Calculated properties

1. LiAlO2 in P41212: optB86b-vdW a 5.186 angstrom, length of lattice vector c 6.282 angstrom [measured: a = 5.169, c = 6.268 Å (γ, tetragonal)]
2. MgTa2O6 in P42/mnm: GGA-PBE a 4.774 angstrom, length of lattice vector c 9.250 angstrom [measured: a = 4.71, c = 9.2 Å (tetragonal, FeTa2O6 type)]
3. diaspore (AlO(OH)) in Pnma: optB86b-vdW volume 7 Å^3/atom [measured: volume 7.37 Å³/atom (diffraction)]
4. Ir3Ge7-type Mo3Sb7: GGA-PBE volume 23 Å^3/atom